{"formula": "CTi2", "sg": "P-3m1", "xc": "HSE06", "calculated band gap E_g [eV]": 0.00}
{"formula": "Rh2AgGe", "sg": "P4/mmm", "case": "P4/mmm order with 33% unlike pairs", "xc": "r2SCAN", "calculated band gap E_g [eV]": 0.00}
{"formula": "InSc2Al4N7", "sg": "R3m", "case": "-1% biaxial strain in the (0001) plane", "xc": "HSE06", "calculated band gap E_g [eV]": 2.64}
{"formula": "HgCd2S2Se", "sg": "I4mm", "xc": "PBEsol", "calculated band gap E_g [eV]": 0.00}
{"formula": "RuCo4Al5", "sg": "Cmmm", "xc": "r2SCAN", "calculated band gap E_g [eV]": 0.00}
{"formula": "Ti3MoCo3Al", "sg": "P-6m2", "xc": "HSE06", "calculated band gap E_g [eV]": 0.00}
{"formula": "AgLi2IrH6", "sg": "P-3m1", "case": "-1% biaxial strain in the (0001) plane", "xc": "HSE06", "calculated band gap E_g [eV]": 3.02}
{"formula": "B4NPAs2", "sg": "P-4m2", "xc": "TASK", "calculated band gap E_g [eV]": 0.86}
{"formula": "RuNi2Pt2Pd", "sg": "P4/mmm", "case": "-1% biaxial strain in the (001) plane", "xc": "HSE06", "calculated band gap E_g [eV]": 0.00}
{"formula": "LiVC2O6", "sg": "R-3", "xc": "rMS-RPBEl", "calculated band gap E_g [eV]": 0.88}
{"formula": "NiRuAl3", "sg": "I4mm", "xc": "r2SCAN", "calculated band gap E_g [eV]": 0.00}
{"formula": "ordered Zr0.5Ti1.5Ge", "sg": "Fmm2", "case": "+0.8% uniaxial strain along [100]", "xc": "LDA", "calculated band gap E_g [eV]": 0.00}
{"formula": "ordered In0.75Ga0.25As", "sg": "I4/mmm", "case": "at 2 GPa", "xc": "r2SCAN", "calculated band gap E_g [eV]": 0.00, "observed": "In0.75Ga0.25As (alloy, F-43m) at ambient pressure: band gap 0.57 eV (12 K, band-to-band photoluminescence peak)"}
{"formula": "GaIn3AlN5", "sg": "R3m", "case": "-1.5% uniaxial strain along [11-20]", "xc": "HSE06", "calculated band gap E_g [eV]": 1.10}
{"formula": "C14H18Br2N2Pd", "sg": "P-1", "case": "at 2 GPa", "xc": "r2SCAN+D3(BJ)", "calculated band gap E_g [eV]": 2.53}
{"formula": "silver metavanadate", "sg": "C2/m", "xc": "HSE06", "calculated band gap E_g [eV]": 2.91}